Simulation summary

DFT-PBE predicts that ordered GaP0.25As0.25Sb0.5 (#6) (-2.4% [100] uniaxial strain) has a lattice parameter a of 5.753 angstrom, a lattice parameter b of 4.219 angstrom, a unit-cell parameter c of 8.466 angstrom, a volumetric mass density of 5.077 g/cm3, a nearest-neighbor distance averaged over all atoms of 2.482 angstrom and a smallest first-neighbour distance of phosphorus of 2.389 angstrom.

DFT-PBEsol gives ZrTa7C8 (#139) a cell volume per atom of 11.2 A^3/atom.

DFT-PBE gives RuCoNi2Si8 (#65) (at a pressure of 4 GPa) a lattice parameter a of 7.707 angstrom, a lattice parameter b of 10.88 angstrom, a unit-cell parameter c of 3.809 angstrom, a volumetric mass density of 5.218 g/cm3, a nearest-neighbor distance averaged over all atoms of 2.321 angstrom and a smallest first-neighbour distance of silicon of 2.306 angstrom.

WC+SOC predicts that V4InC3 (#194) has a computed band gap of 0.00 eV.

rev-vdW-DF2 predicts that BePbF4 (#62) (at a pressure of 1 GPa) has a longest Pb–neighbour distance in the first coordination sphere of 2.476 angstrom and a dilatation ΔV/V of -4.973 %.

DFT-PBE gives ScGaO3 (#155) (+1% (0001) biaxial strain) a (0001) out-of-plane strain of -0.847 %.

DFT-PBE predicts that Al4C2Ge (R3m) (at 6 GPa) has a near-Fermi-level density of states (DOS, window half-width ≈ 0.2 eV) of 0.272 states/eV per atom.

PBE+SOC gives cubic NaNbO3 (remark: doubtful) a directionally averaged hole effective mass (harmonic mean) of 1.696 m_0.

PET-OMat-S (machine-learned potential) predicts that Hf2ZrWN4 (P2/m) has an E_f of -1.35 eV/atom.

PBE+D3(BJ) gives ordered Cs0.5Rb0.5PbCl3 (#123) a directionally averaged hole effective mass (harmonic mean) of 0.184 m_0.

DFT-PBEsol predicts that BaZrS3 (#62) (lattice parameters set to BaZrSe3 values) has a ΘD (elastic) of 250.1 K.

DFT-PBEsol gives RbLiTa2O6 (R32) a cell volume per atom of 12.4 A^3/atom.

DFT-PBE gives CsBiF6 (#148) ((0001) biaxial strain, ε∥ = +1%, ε⊥ = 0) a total (electronic + ionic) dielectric constant of 6.1.

DFT (LDA) predicts that a 2D sheet of GeSe has a computed band gap of 0.85 eV.

HSEsol gives Ge2BiAsTe5 (P3m1) (on the lattice of Ge2SbAsTe5) (remark: doubtful: the step to a band edge, which was taken from another method's bands, may not hold here) a computed minimum direct energy gap of 0.556 eV.

AM05 predicts that Ge3Si3N8 (P-6) (-1.5% biaxial strain in the (0001) plane) (remark: doubtful) has a directionally averaged hole effective mass (harmonic mean) of 1.404 m_0.

DFT (LDA) gives GeInSb3S7 (#156) (lattice parameters set to GeBiSb3S7 values) an average electron effective mass of 0.23 m_0.

DFT-PBE predicts that AlTaO4 (#36) (ε = +3% along [001], all other strain components zero) (remark: doubtful) has a directionally averaged hole effective mass (harmonic mean) of 1.339 m_0.

PET-OMat-S (machine-learned potential) gives AuNi3Sn4 (#51) a cell volume per atom of 18.9 A^3/atom.

MACE-MPA-0 (machine-learned potential) predicts that Pt2Au2CdGe (#187) (remark: without LO-TO splitting) has a top zone-centre optical mode of 177 cm-1.

MACE-MPA-0 (machine-learned potential) gives hexagonal Mg2Ni (+1.5% (10-10) biaxial strain) a cell volume per atom of 17.6 A^3/atom. In the lab, unstrained Mg2Ni (P6222) shows a volume of 17.17 Å³/atom (diffraction).

DFT-PBEsol gives Ge2Si3 (R3m) (+1% biaxial strain in the (0001) plane) (remark: doubtful) an average electron effective mass of 0.29 m_0.

DFT-PBEsol predicts that MgCoNi2C (#123) has an E_f of -0.14 eV/atom.

PBEsol+D3(BJ) gives montroydite (HgO) (#62) a directionally averaged hole effective mass (harmonic mean) of 1.240 m_0.

DFT-PBE predicts that HfN (F-43m) has a cell volume per atom of 14.8 A^3/atom. In the lab, HfN (Fm-3m) shows a volume of 11.53 Å³/atom (diffraction).

DFT-PBE gives WCrO6 (#6) a directionally averaged hole effective mass (harmonic mean) of 3.520 m_0.

DFT-PBE predicts that a 2D sheet of As2SeS2 (under an in-plane biaxial strain of +2%) has an average electron effective mass of 1.19 m_0.

DFT-PBEsol gives ordered Ba0.5Sr0.5HfO3 (#123) (+0.8% (110) biaxial strain) a lattice parameter a of 5.834 angstrom, a unit-cell parameter c of 4.157 angstrom, a volumetric mass density of 7.957 g/cm3, a nearest-neighbor distance averaged over all atoms of 2.213 angstrom, a smallest first-neighbour distance of oxygen of 2.054 angstrom and a longest O–neighbour distance in the first coordination sphere of 2.092 angstrom.

PET-MAD-S 1.6 (machine-learned potential) gives ZrN (#194) an E_f of -1.63 eV/atom. In experiments on ZrN (Fm-3m), the formation enthalpy is -87 kcal/mol (298 K).

MACE-MPA-0 (machine-learned potential) gives ScBa2BiO6 (#225) (P4/mmm chemical order, 100% hetero-pairs) an E_f of -2.56 eV/atom.

DFT-r2SCAN gives ordered Cd0.6Hg0.4S0.6Se0.4 (#160) (remark: without LO-TO splitting) a top zone-centre optical mode of 284 cm-1.

r2SCAN+SOC predicts that CsTi2CP (#99) (remark: doubtful: it includes the strain energy of another functional's geometry) has an E_f of -0.59 eV/atom.